{"compound": "K2Ag2NiCl6", "space_group": "C2/m", "method": "HSE", "sizes of the largest moments within atomic spheres (Ni) [μB]": 1.71}
{"compound": "LiMg2ReH6", "space_group": "R-3m", "method": "r²SCAN", "electron effective mass [m_e]": 2.20}
{"compound": "AcCuTh2N4", "space_group": "Cmcm", "method": "r²SCAN", "mean Bader basin volume (Cu) [Å³]": 11.9, "mean Bader basin volume (Ac) [Å³]": 23.0, "mean Bader basin volume (Th) [Å³]": 18.5, "mean Bader basin volume (N) [Å³]": 15.1}
{"compound": "Na2CrSe3", "space_group": "C2/m", "method": "r²SCAN", "magnetisation [T]": 0.18, "spin polarisation at Fermi level [%]": 58}
{"compound": "Rb3CuHg2Cl9", "space_group": "P-3m1", "method": "r2SCAN+rVV10", "magnetic moment [μB/atom]": 0.00}
{"compound": "BiCrO3", "space_group": "P2_1/c", "method": "r2SCAN with spin–orbit coupling", "magnetic anisotropy constant [MJ/m³]": 0.27, "magnetic anisotropy energy [meV per magnetic atom]": 0.10}
{"compound": "Th2N2S", "space_group": "P-3m1", "method": "r²SCAN", "electrons per atom (filled shells, Th 6d)": 1.9, "band centre from the valence band top (filled shells, Th 6d) [eV]": -2.73, "electrons per atom (filled shells, Th 5f)": 0.6, "band centre from the valence band top (filled shells, Th 5f) [eV]": -1.62, "electrons per atom (filled shells, N 2p)": 3.9, "band centre from the valence band top (filled shells, N 2p) [eV]": -1.84}
{"compound": "Mg3Sb2", "space_group": "C2/m", "method": "r2SCAN+rVV10", "electron density of states mass [m_e]": 0.78, "effective density of conduction states at 300 K [per cm³]": 1.7e+19, "distance to the next conduction band [eV]": 0.26, "hole mass [m_e]": 0.40, "hole density of states mass [m_e]": 1.1, "effective density of valence states at 300 K [per cm³]": 3e+19, "experiment": "Mg3Sb2 (hexagonal, P-3m1): hole mass 0.57 m_e (density-of-states)"}
{"compound": "cubic Laves phase CaPt2", "method": "r²SCAN", "electrons per atom (filled shells, Pt 5d)": 9.2, "band centre from the Fermi level (filled shells, Pt 5d) [eV]": -3.43}
{"compound": "RbLiHgF4", "space_group": "P2_1/m", "method": "r²SCAN", "volume [Å³/atom]": 15.5}
{"compound": "Ta3Ni4", "space_group": "I4/mmm", "method": "r²SCAN", "mean Bader basin volume (Ta) [Å³]": 14.5, "mean Bader basin volume (Ni) [Å³]": 13.0}
{"compound": "GeSbTe", "space_group": "Pnna", "method": "r2SCAN+rVV10", "energy above hull [meV/atom]": 63, "cohesive energy [eV/atom]": 3.13, "density [g/cm³]": 5.50, "formation energy with spin-orbit coupling [eV/atom]": -0.008}
{"compound": "Pd5Pt2Ga3", "space_group": "C2/m", "method": "r²SCAN", "interband ε2 (0.5 eV)": 63, "interband ε2 (0.75 eV)": 56, "interband ε2 (1 eV)": 49, "interband ε2 (1.25 eV)": 38, "interband ε2 (1.5 eV)": 32, "interband ε2 (2 eV)": 22}
{"compound": "Y3Cu4Si4", "space_group": "Immm", "method": "r²SCAN", "absorption of a small sphere in water (400 to 700 nm) [μm²/μm³]": 12, "absorption of a small sphere in water (700 to 1350 nm) [μm²/μm³]": 4.9}
{"compound": "YbPt", "space_group": "Pnma", "method": "r²SCAN", "resistivity times mean free path along worst axis [×10⁻¹⁶ Ω m²]": 33.8}
{"compound": "BiMnInO6", "space_group": "P-31c", "method": "r2SCAN+U", "bulk over shear modulus": 2.18, "longitudinal sound speed [km/s]": 5.99, "transverse sound speed [km/s]": 3.20, "mean sound speed [km/s]": 3.57, "Debye temperature [K]": 466, "minimum lattice thermal conductivity [W/(m K)]": 1.3}
{"compound": "Sc6CoGa2", "space_group": "P-62m", "method": "r²SCAN", "volume [Å³/atom]": 20.4}
{"compound": "Fr3MnH6", "space_group": "Fm-3m", "method": "r²SCAN", "nearest neighbours (Mn–H) [Å]": 1.76, "nearest neighbours (Fr–H) [Å]": 2.97}
{"compound": "NiGaSb", "space_group": "F-43m", "method": "HSE", "calculated band gap with spin-orbit coupling [eV]": 0.00}
{"compound": "LaMgPd2Ga", "space_group": "I-4m2", "method": "r²SCAN", "absorption of a small sphere in water (400 to 700 nm) [μm²/μm³]": 25, "absorption of a small sphere in water (700 to 1350 nm) [μm²/μm³]": 4.1}
{"compound": "Fr2TlAlCl6", "space_group": "Fm-3m", "method": "r2SCAN+rVV10", "highest NQR line (Cl) [MHz]": 11.1}
{"compound": "CuInGa", "space_group": "Pmmm", "method": "r²SCAN", "width of hyperbolic range [eV]": 0.00, "mean interband ε2 from 800 to 2500 nm": 39}
{"compound": "C24H18N6O2", "space_group": "P-1", "method": "r2SCAN+rVV10", "volume [Å³/atom]": 9.0}
{"compound": "ErPdGa2", "space_group": "Cmcm", "method": "r²SCAN", "quadrupole coupling size (Ga) [MHz]": 15.7, "highest NQR line (Ga) [MHz]": 7.92}
{"compound": "Mn2InO5", "space_group": "Cmcm", "method": "r2SCAN+U", "field gradient Vzz (Mn) [×10²¹ V/m²]": 3.66, "field gradient's asymmetry (Mn)": 0.56, "quadrupole coupling size (Mn) [MHz]": 29.2, "highest NQR line (Mn) [MHz]": 8.31, "field gradient Vzz (In) [×10²¹ V/m²]": -3.41, "field gradient's asymmetry (In)": 0.30}
{"compound": "Tl3AlCl6", "space_group": "Cmc21", "method": "r2SCAN+rVV10", "electron density of states mass [m_e]": 0.98, "effective density of conduction states at 300 K [per cm³]": 2.4e+19, "distance to the next conduction band [eV]": 0.30, "hole mass [m_e]": 9.8, "hole density of states mass [m_e]": 14, "effective density of valence states at 300 K [per cm³]": 1.3e+21}
{"compound": "La2TaN3", "space_group": "C2/c", "method": "r²SCAN", "formation energy [eV/atom]": -1.51}
{"compound": "ScRh3Ga2", "space_group": "P-3m1", "method": "r²SCAN", "electrons per atom (filled shells, Ga 4p)": 2.2, "band centre from the Fermi level (filled shells, Ga 4p) [eV]": -4.15}
{"compound": "Zr3Mn2Ga", "space_group": "P4/mmm", "method": "r²SCAN", "quadrupole coupling size (Ga) [MHz]": 30.6, "highest NQR line (Ga) [MHz]": 15.3}
{"compound": "CaBiGa2O6", "space_group": "R3", "method": "r²SCAN", "quadrupole coupling size (Bi) [MHz]": 55.6, "highest NQR line (Bi) [MHz]": 9.26}
{"compound": "NaLi2CoH6", "space_group": "P-3m1", "method": "r2SCAN shifted to the HSE06 gap", "refractive index at long wavelengths": 1.69, "electronic permittivity": 2.85, "refractive index at 589 nm": 1.72, "birefringence at long wavelengths": 0.054, "birefringence at 589 nm": 0.061, "Abbe number": 31}
{"compound": "B2 RhGa", "space_group": "Pm-3m", "method": "r²SCAN", "formation energy [eV/atom]": -0.73, "experiment": "formation enthalpy -146.4 kJ/mol, or -0.7587 eV/atom (powder, high-temperature direct synthesis calorimetry)"}